Calculations on TiNbMoAl intermetallic in F-43m with PBE yield an atomic volume of 16 Å³/atom.
Calculations on yttrium actinium sulfide (YAcS3) in Pnma with r2SCAN yield an atomic volume of 25 Å³/atom.
Calculations on cesium silver gold sulfide (CsAgAu2S2) in Cmcm with r2SCAN+rVV10 yield an atomic volume of 29 Å³/atom.
Calculations on rubidium vanadium oxide (Rb2V2O5) in C2/m with r2SCAN+rVV10 yield an atomic volume of 16 Å³/atom.
With r2SCAN, we obtain for calcium manganese germanide (CaMn2Ge2) in I4/mmm an atomic volume of 19 Å³/atom. Experiment gives it a volume of 18.92 Å³/atom (diffraction).
Calculations on Cs2(O2)(OH)·H2O in P1 with r2SCAN yield an atomic volume of 17 Å³/atom.
Calculations on calcium bismuth chloride (Ca5Bi3Cl) in P6_3/mcm with r2SCAN yield an atomic volume of 29 Å³/atom.
With r2SCAN, we obtain for Ca2PI in R-3m an atomic volume of 30 Å³/atom. Experimentally, it has a volume of 29.75 Å³/atom (diffraction).
Calculations on GdNbC2 in P63/mmc with r2SCAN yield an atomic volume of 14 Å³/atom.
With r2SCAN, we obtain for lead titanium technetium oxide (Pb2TiTcO6) in Imm2 an atomic volume of 14 Å³/atom.
Calculations on thorium cobalt iridium silicide (ThCoIrSi2) in P4/nmm with r2SCAN yield an atomic volume of 17 Å³/atom.
With r2SCAN+rVV10, we obtain for Na(H2SO4)(HSO4) in P1 an atomic volume of 11 Å³/atom.
Calculations on SbSI (antimony sulfide iodide) in R3 with r2SCAN yield an atomic volume of 39 Å³/atom. Measurements on SbSI (Pnma) find a volume of 29.73 Å³/atom (diffraction).
With HSE06, we obtain for Na3SeS2 in P-62m an atomic volume of 24 Å³/atom.
With r2SCAN+rVV10, we obtain for AgIn3As2Te2 in P-4m2 an atomic volume of 31 Å³/atom.
With PBE, we obtain for NaReO4 (sodium perrhenate) in P6_422 an atomic volume of 28 Å³/atom.
With r2SCAN, we obtain for TlPb3 intermetallic in Pm-3m an atomic volume of 31 Å³/atom.
Calculations on K4Au5Sn intermetallic in C2/m (without spin polarization) with r2SCAN yield an atomic volume of 28 Å³/atom.
Calculations on sodium manganese fluoride (NaMnF4) in P2_1/c with PBE yield an atomic volume of 14 Å³/atom. In the lab, it shows a volume of 12.81 Å³/atom (diffraction).
Calculations on thallium indium telluride (TlIn3Te6) in Cm with r2SCAN yield an atomic volume of 43 Å³/atom.
Calculations on Y4P3 in Cmmm with r2SCAN+rVV10 yield an atomic volume of 25 Å³/atom.
Calculations on BaRhPd4As3 in Cmcm with r2SCAN yield an atomic volume of 19 Å³/atom.
With PBE, we obtain for BiVO4 in Ama2 an atomic volume of 16 Å³/atom. When BiVO4 (Pbcn) is measured, the volume is 13.51 Å³/atom (diffraction).
Calculations on KCrSCl2 in P4/mmm with r2SCAN+rVV10 yield an atomic volume of 22 Å³/atom.